DFT results

PBEsol predicts that a neutral O monovacancy (v_{O}) (site 1 of 2) in VNb2O6 (P42/mnm) (36-atom cell, μi = μi(pure element)) (remark: not the ground state) has a formation energy of 5.90 eV.

PBEsol gives neutral H at an interstitial site (H_{i}) in Fe2Lu (P63/mmc) (36-atom supercell) a largest shift of a host atom of 0.106 Å.

r2SCAN predicts that InKO2 (P63/mmc) has a formation energy of -1.81 eV per atom.

r2SCAN gives an Al atom occupying a Ga lattice site (Al_{Ga}) (next to 1 As and 3 Sb) in Ga2AsSb (Pmn21) (1 out of 16) a lattice constant a of 4.176 Å, a lattice constant b of 8.359 Å, a lattice constant c of 5.889 Å, a mean distance from the doped site to its 4 nearest neighbours of 2.594 Å and a change in volume per atom of 0.135 %.

r2SCAN gives MnP-type PdGe (Pnma) a lattice constant a of 5.750 Å, a lattice constant b of 3.578 Å, a lattice constant c of 6.275 Å, a density of 9.212 g/cm³, a mean distance to the nearest neighbour of 2.492 Å and a shortest distance between two atoms of 2.492 Å. Measurements on PdGe (Pnma) find a = 5.8, b = 3.5 Å (powder, X-ray diffraction, on the paper's own axes).

r2SCAN predicts that a (100)-oriented surface of RuWO4 (Cmmm) (10.2 Å thick) has a work function of 5.73 eV.

WC predicts that AuCuY2Mg3 (Amm2) has a computed band gap of 0.00 eV.

r2SCAN gives a (110)-oriented film of ZnAu2Hf (thickness of about 9 Å, with substitution of the outermost Hf by Mn) a work function of 4.45 eV.